First-principles data

GeO4Sn2Zn (space group Pm, no. 6), two-dimensional (2D) nanosheet, 2-layer slab | vdW-DF-cx | orientationally averaged effective hole mass (harmonic average) 0.982 m_0
cubic Laves phase Rh2Y, neutral V_{Rh}, 24-atom simulation cell, Rh-rich chemical potentials | PBE (remark: doubtful: it includes the strain energy of another functional's geometry) | E_form 2.1 eV
CrBr3 (space group R-3) | SCAN | largest local magnetic moment (spin contribution) 2.973 Bohr magnetons; vs experimental value: ordered moment = 2.74 μB (rhombohedral layered, for Cr, 6 K, neutron powder diffraction)
MoNbTe4 (space group P-6m2, no. 187), neutral H_{i}, 24-atom simulation cell, with respect to the elemental phases | SevenNet-0 (machine-learned potential) (remark: doubtful: it includes the strain energy of another functional's geometry) | E_form -0.2 eV
Cs2GeCl6 (caesium hexachlorogermanate) (space group Fm-3m, no. 225), (111) surface, 17.7 Å thick layer | HSE06 | electron affinity (EA) 3.9 eV
ordered Ta0.5Nb0.5P (space group Imm2, no. 44), Ti_{Ta}, 1/9 substitution | PBEsol | substitution energy -0.3 eV
B3 titanium(IV) carbide, B_{C}, 1/16 substitution | r²SCAN | calculated largest energy gap near the Fermi level 0.248 eV | calculated electronic gap between occupied and empty levels 0.000 eV
ReRu (space group P3m1, no. 156) | rSCAN | DOS within ~0.4 eV of EF 0.729 states/eV per atom
zinc-blende gallium mononitride, neutral N_{i}, 32-atom simulation cell, N-rich chemical potentials | PBE+D3 (remark: doubtful: it includes the strain energy of another functional's geometry) | E_form 5.5 eV
AsGa5N4 (space group Cm, no. 8) | PET-MAD-S 1.6 (machine-learned potential) | vt (polycrystal) 3.755 km/s | θD from elastic constants 527.0 K
Al3N2P (space group Cmc2_1, no. 36), (110) surface, 5.0 Å thick layer | MACE-MPA-0 (machine-learned potential) | surface energy per unit area 1.2 J m⁻²
Ca3Cl2Cu2O4 (space group I4/mmm, no. 139), (101) surface, 11.4 Å thick layer | PBE | vacuum work function 5.1 eV
ordered Ta0.5Nb0.5C (space group P-6m2, no. 187), W_{Ta}, 1/8 substitution | PBEsol | DOS within ~0.4 eV of EF 0.400 states/eV per atom
AlGa5N6 (space group P3m1, no. 156), Si_{Ga} (site 2 of 5), 20% Si substitution | HSE03 (remark: doubtful) | calculated largest energy gap near the Fermi level 2.487 eV | total spin magnetic moment of the cell 0.120 Bohr magnetons | largest local magnetic moment (spin contribution) 0.030 Bohr magnetons
B1 yttrium(III) nitride, (001) surface, 17.2 Å thick layer | r²SCAN | electron affinity (EA) 2.8 eV
CoNiSi2Ti2 (space group Pmn2_1, no. 31), neutral V_{Si} (next to 1 Co, 3 Ni and 5 Ti), 24-atom simulation cell, with respect to the elemental phases | PET-OMat-S (machine-learned potential) | E_form 3.3 eV